First-principles data

Compound; Symmetry; System; Method; Remark; Result; measured
BeNi5; P2/m; -; r²SCAN; the magnetic order is undecided; "largest local moment 0.81 μB; magnetic polarization J 0.54 T; magnitude of the spin polarisation of the Fermi-level density of states 64 %; lowest energy among non-FM spin configurations, referenced to FM 2 meV per magnetic atom"; -
monoclinic Y2O3; -; -; r²SCAN; -; formation energy from the elements -3.8 eV/atom; Y2O3 (Ia-3): formation enthalpy = -1905.3 kJ/mol (298 K)
Pb2KF5; Imm2; -; r²SCAN; -; formation energy from the elements -2.6 eV/atom; -
WS2–MoS2 alloy (30% MoS2) doped with Nb to 10^16.2 cm⁻³, grown at 900 °C, anion share 1 and a hydrogen partial pressure of 10^−4 bar, with a post-growth anneal at 550 °C; -; -; VASP (PBEsol); "hydrogen from H2 or its compound with the anion, whichever gives it the lower chemical potential; in holes, at the solubility limit"; base-10 logarithm of the doping limit per cm³ 20.75; -
NbCsB2O6; Pmn2_1; -; r²SCAN; -; magnetic moment 0.0 Bohr magnetons per atom; -
ThCuGe; P63/mmc; (10-12) surface; PET-MAD, on a structure that it relaxed and DFT didn't; -; "MLIP adsorption energy E_ads of H at the MLIP-relaxed geometry -1.21 eV; energy of adsorption of CH3 from a machine-learning force field (MLFF) at the MLFF-relaxed geometry -0.76 eV"; -
NbC on nitride planes Al·Al·Al·Al·Al·Al·Al·Al·Al·Al·Al·Al·Al on GaN at −2% strain, Al in channel plane 6; -; -; our DFT code (PBE); planes in order from the GaN; "sheet density 16.3 10¹²/cm²; φb,mean 1.88 eV; buckling height of the least buckled nitride plane 0.61 Å; depth of the 2DEG 16.0 Å; intersubband energy separation ΔE 0.212 eV"; -
CuBiSe2; P6_3mc; -; r²SCAN+rVV10; -; theoretical energy band gap 0.4 eV; -
IrB3S3; R3m; -; r²SCAN; -; "crystallographic density Dx 6.23 g/cm3; cohesive energy Ec 5.29 eV/atom"; -
Re5Ga4Si6; P4/n; (001) surface; RPBE; -; "ΔE_C (RPBE) 2.37 eV; ΔE_O (RPBE) -0.13 eV; difference in energy of adsorption (C minus O) at the GGA-RPBE level 2.50 eV"; -
CuF; P3121; -; r²SCAN; -; formation energy from the elements -1.1 eV/atom; -
Ga-doped Si (10^20.11 cm⁻³) grown at 600 °C; -; -; VASP (PBEsol with hybrid band edges); -; "log10 hole carrier concentration (cm-3) 20.09; common logarithm of the compensating charge per cubic centimetre 18.29; log₁₀(solubility/cm⁻³) 18.55"; -
CdPt2Sr2; Immm; -; GGA-PBE; -; magnetic moment 0.0 Bohr magnetons per atom; -
Ni4YCa; F-43m; -; GGA-PBE; -; "crystallographic density Dx 6.51 g/cm3; ΔE vs. competing phases 7 meV per atom; cohesive energy Ec 4.50 eV/atom; DOS(EF) 1.12 per eV per atom"; -
MoS2, doped with 10^18.35 cm⁻³ As, grown at 1000 °C with anion share 1; -; -; HSE06 defect energies with mass action; in holes, at the solubility limit; base-10 logarithm of the doping limit per cm³ 15.39; -
Lu2SF4; P4/mbm; -; r²SCAN; -; ΔE vs. competing phases 39 meV per atom; -
GaSb, doped with 10^19 cm⁻³ Be, grown at 500 °C with anion share 0.6; -; -; HSE (33% exact exchange) defect energies in mass action; -; "log10 hole carrier concentration (cm-3) 19.00; common logarithm of the compensating charge per cubic centimetre 12.41; chemical-potential supersaturation -0.226 eV"; -
orthorhombic GeS(100) surface; -; -; r²SCAN+rVV10; -; "semi-local DFT ionization potential (IP) 5.04 eV; χ (semilocal DFT) 3.76 eV"; "GeS (Pnma): electron affinity = 4.11 eV (photoemission ionisation energy minus band gap); GeS (orthorhombic (GeS-type, Pnma)): ionisation energy = 5.7 eV (photoemission)"
vacant triply coordinated oxygen site next to a single Y atom in HfO2 with Δμ(O) set to −3.9 eV; -; -; VASP (PBEsol, Makov-Payne); -; "optical depth of the first trapped electron 2.32 eV; U value of the defect 0.713 eV; binding energy E_bind 0.765 eV"; -
Na4BaO3; R-3m; -; r²SCAN; -; formation energy from the elements -1.7 eV/atom; -
Li–O pair in the 150 nm Ga15In21N36 layer doped at 1×10¹⁷ cm⁻³; -; -; VASP (PBE+U); -; "energy of the defect level above the VB edge 0.7006 eV; common logarithm of the Shockley–Read–Hall recombination lifetime -9.63 s; open circuit voltage (Voc) 0.889 V"; -
H3C–Si(NH)–O–Si(O)–OCH3 surface dimer at a strain of +2%; -; -; r²SCAN ΔSCF with a full core hole; -; "shift of the nitrogen 1s core level -1.53 eV; 2p core-level shift (CLS) of the right-hand silicon atom 2.19 eV"; -
Mg10Pd9Au2; P-3; (10-10) surface, another cut; r²SCAN; -; E_surf 1.2 J/m2; -
AuBaSb; P6_3/mmc; -; r²SCAN+rVV10; -; minimum swap energy ΔE_swap over pairs of unlike atoms 1.60 eV; -